Calculated properties

Crystal	Space group	System	Functional	Remark	Result	experimental value
ordered AlP0.4As0.6	R3m	-	LDA	-	mean atomic volume 21.6 Å³ per atom	-
BaIn2	P4/nmm	-	r2SCAN	-	mean atomic volume 34.7 Å³ per atom	-
A15 Zr3Au	-	-	revPBE	-	N(E) within ~0.2 eV of EF 1.040 states/eV per atom	-
Sc2O3	R-3c	-	PBEsol	-	calculated band gap 4.17 eV	Sc2O3 (Ia-3): band gap 6.0 eV (approximate)
SnGeSi2O8	Imm2	+2.4% biaxial strain in the (100) plane, other dimensions held	SevenNet-l3i5 (machine-learned potential)	-	energy relative to the unstrained structure 19.92 meV/atom; mean biaxial stress (tension positive) 13.17 GPa	-
ordered PbGe0.5Sn0.5	P3m1	-	PET-MAD-S 1.6 (machine-learned potential)	-	bulk modulus 40 GPa	-
ordered GeS0.25Se0.75	Pmmm	-	PBE	doubtful: it includes the strain energy of another functional's geometry	formation enthalpy -0.20 eV atom⁻¹	-
Ru2PtNi	P4mm	+1.2% (001) biaxial strain	PBEsol	-	N(E) within ~0.2 eV of EF 1.306 states/eV per atom; Fermi-surface average of vF 3.495 10⁵ m/s; energy relative to the unstrained structure 5.412 meV/atom; mean biaxial stress (tension positive) 4.921 GPa	-
MnO	R-3m	-1% biaxial strain in the (0001) plane	rigid-ion Morse (force field)	-	mean atomic volume 10.8 Å³ per atom	unstrained MnO (Fm-3m): volume 11.02 Å³/atom (diffraction)
Co2Ni2GeSi3	Pm	-1% biaxial strain in the (001) plane	PBE	-	mean atomic volume 12.3 Å³ per atom	-
L10-ordered MnGa	-	-	PBE	-	lattice parameter a 2.718 angstrom; lattice parameter c 3.649 angstrom; mass per unit volume 7.677 g/cm^3; average nearest-neighbor distance 2.650 angstrom; shortest bond length from Ga to its first coordination sphere 2.650 angstrom; longest Ga–neighbour distance in the first coordination sphere 2.718 angstrom	-
zinc-blende InP	F-43m	+2% biaxial (001) strain at constant perpendicular cell length	GW (G0W0@PBEsol)	-	calculated minimum direct band gap 0.861 eV	InP (F-43m): band gap 1.3 eV (p-type)